Calculated properties

W3Mo2Si10 (C2/m), +3% uniaxial strain along [010]; DFT (PBEsol); N(E) within ~0.4 eV of E<sub>F</sub>: 0.132 states/eV per atom; strain energy per atom: 13.68 meV per atom; tension-positive uniaxial stress: 10.86 GPa
BaSnZr2O6 (Pmm2); SevenNet-l3i5 (machine-learned potential) (remark: without LO-TO splitting); ω<sub>max</sub>(Γ): 654 1/cm
SiCO<sub>4</sub> (No. 9); DFT (PBE) (remark: doubtful: it includes the strain energy of another functional's geometry); enthalpy of formation: -1.75 eV per atom
BaMnPBi (No. 119), same cell size and shape as BaMnPSb; TPSS; theoretical bandgap: 0.00 eV
TiNbMoSi<sub>6</sub> (No. 3), under biaxial strain of +0.75% in the (001) plane; MACE-MPA-0 (machine-learned potential); V/N: 14.2 Å³/atom
InGaAsSb (No. 160); DFT (r2SCAN); N(E) within ~0.2 eV of E<sub>F</sub>: 0.074 states/eV per atom
LiGa<sub>2</sub> (No. 191); MS2 (remark: doubtful); average band velocity magnitude at E<sub>F</sub>: 9.751 10⁵ m/s
KAgTa<sub>2</sub>O<sub>6</sub> (No. 155); DFT (PBE) (remark: doubtful); hole effective mass (harmonic mean over directions): 1.693 mₑ
Mg4SnGe (P4/mmm); DFT (PBE); enthalpy of formation: -0.20 eV per atom
CuCr2Se4 (Fd-3m), +0.8% uniaxial strain along [001]; DFT (PBEsol); V/N: 19.1 Å³/atom; vs expt.: unstrained CuCr2Se4 (Fd-3m): volume 19.72 Å³/atom (293 K, diffraction)
AgReO<sub>4</sub> (No. 88); DFT (PBEsol); electron band mass: 0.88 mₑ
TaCrAlC (No. 186); DFT (PBE); N(E) within ~0.2 eV of E<sub>F</sub>: 0.545 states/eV per atom
Sn<sub>3</sub>SSe<sub>5</sub>, sheet; revPBE; theoretical bandgap: 0.98 eV
ZrMoN<sub>2</sub> (No. 164); DFT (PBE); V/N: 11.2 Å³/atom
VN (P63/mmc), started as P63/mmc; PET-OMat-S (machine-learned potential); enthalpy of formation: -1.16 eV per atom; vs expt.: VN (face centred cubic, Fm-3m): formation enthalpy -218 kJ/mol
TaWReAsP2 (Cm); MACE-MPA-0 (machine-learned potential); enthalpy of formation: -0.33 eV per atom
GeSiO<sub>4</sub> (No. 14), under biaxial strain of +2.4% in the (010) plane; DFT (PBE); hole effective mass (harmonic mean over directions): 1.473 mₑ; strain energy per atom: 14.24 meV per atom; average in-plane stress (σ<sub>xx</sub> + σ<sub>yy</sub>)/2 (tensile > 0): 10.69 GPa
CoAgP<sub>4</sub> (No. 14); DFT (PBE); volumetric mass density: 5.283 g/cc; mean nearest-neighbour distance: 2.245 angstrom; unit-cell edge length a: 5.705 angstrom; lattice parameter b: 5.659 angstrom; c-axis length: 5.661 angstrom; lattice angle β of the conventional cell: 90.00 °
FeIn2S4 (Fd-3m), +2.4% uniaxial strain along [001]; DFT (PBEsol); V/N: 20.8 Å³/atom
TiNiAl<sub>2</sub> (No. 139), uniaxial [001] strain of +3%; BLYP; N(E) within ~0.2 eV of E<sub>F</sub>: 0.954 states/eV per atom; average band velocity magnitude at E<sub>F</sub>: 2.327 10⁵ m/s; electron spin polarization in an energy window around E<sub>F</sub>: 15.14 %; maximum spin magnetic moment on a single atom: 0.923 μ_B
Lu<sub>4</sub>Mn<sub>3</sub>O<sub>12</sub> (No. 139); DFT (r2SCAN); net magnetization: 0.47 Bohr magnetons per atom
Zn<sub>4</sub>VN<sub>4</sub> (No. 215), under an applied pressure of 2.5 GPa; DFT (PBEsol); theoretical bandgap: 0.00 eV
RuNbO<sub>4</sub> (No. 65); PW91; N(E) within ~0.2 eV of E<sub>F</sub>: 0.676 states/eV per atom; electron spin polarization in an energy window around E<sub>F</sub>: -18.09 %; maximum spin magnetic moment on a single atom: 0.204 μ_B
Ag<sub>2</sub>PdO<sub>2</sub> (No. 71); optB88-vdW; V/N: 14.0 Å³/atom; vs expt.: volume 13.56 Å³/atom (diffraction)